Simulation summary

r2SCAN, of the electrons alone, at long wavelengths gives Na13Mg4(CO3)8Cl5 (F23) an optical index n of 1.543 and an optical birefringence of 0.000.
r2SCAN+rVV10 gives triclinic Y2BaSi2O7F2 (P-1, triclinic) a mean atomic volume of 13 Å3/atom. As measured, Y2BaSi2O7F2 (P-1) has a volume of 13.37 Å³/atom (293 K, diffraction).
GGA-PBE predicts that hexagonal Zn2Ir4ReLi (P-6m2, hexagonal) has a mean atomic volume of 14 Å3/atom.
HSE gives monoclinic SrTeO4 (P2/c, monoclinic) a total magnetic moment per atom of 0.0 Bohr magnetons per atom.
r²SCAN predicts that tetragonal UO6S (P42/m, tetragonal) has a D_calc of 4.77 g cm⁻³ and a cohesive energy of the solid of 5.52 eV atom⁻¹. In the lab, UO6S (phase not stated) shows a density of 5.24 g/cm³.
r²SCAN predicts that rhombohedral Pt2KS3 (R-3m, rhombohedral) has a D_calc of 6.27 g cm⁻³, an energy relative to competing phases of -49 meV per atom and a cohesive energy of the solid of 4.32 eV atom⁻¹. Experiment gives Pt2KS3 (phase not stated) a density of 6.44 g/cm³ (288 K).
HSE06 with spin-orbit coupling predicts that Tl2O (P42/mnm) has a difference between the minimum direct gap and the fundamental gap (HSE06+SOC) of 0.42 eV.
r²SCAN predicts that orthorhombic Hf2BaGeS6 (Pmc21, orthorhombic) (remark: without LO-TO splitting) has a maximum zone-center phonon frequency (no LO-TO splitting) of 345 cm-1.
r²SCAN gives KLiZnO2 (P3m1) a ΔHf of -1.7 eV atom⁻¹.
r2SCAN+U predicts that monoclinic CoNi2KO6 (C2/m, monoclinic) has a mean atomic volume of 13 Å3/atom.
r²SCAN predicts that CrB-type AlHf has a total magnetic moment per atom of 0.0 Bohr magnetons per atom.
r2SCAN+rVV10 predicts that monoclinic KSbBr2Cl2 (P2/c, monoclinic) has a total magnetic moment per atom of 0.0 Bohr magnetons per atom.
r2SCAN+rVV10 gives orthorhombic Pd2Rb3H5 (Immm, orthorhombic) a minimum ħω_p over polarizations of 1.41 eV, an α_sol (flat surface) of 66 %, a Q_LSP (−ε′/ε″) at 1064 nm of 1.37, an optical reflectivity at a wavelength of 1064 nm of 46 %, a T_vis (daylight, 10 nm thick film) of 82 % and a polarization contrast in reflectance at 1064 nm of 84 points.
r²SCAN gives beta-PtO2 (Pnnm, orthorhombic) a D_calc of 11.73 g cm⁻³, an energy relative to competing phases of -171 meV per atom and a cohesive energy of the solid of 4.41 eV atom⁻¹. In the lab, PtO2 (P-3m1) shows a density of 10.2 g/cm³.
HSE gives tetragonal CuRb2HCl6 (I4/mmm, tetragonal) a theoretical energy band gap of 1.8 eV.
PET-MAD, in a cluster expansion on structures that the potential relaxed and DFT didn't gives monoclinic MoTaLiO6 (P21/c, monoclinic) (pair: Mo Ta) a chemical ordering energy from a cluster expansion fitted to a machine-learning potential of 3 meV per atom.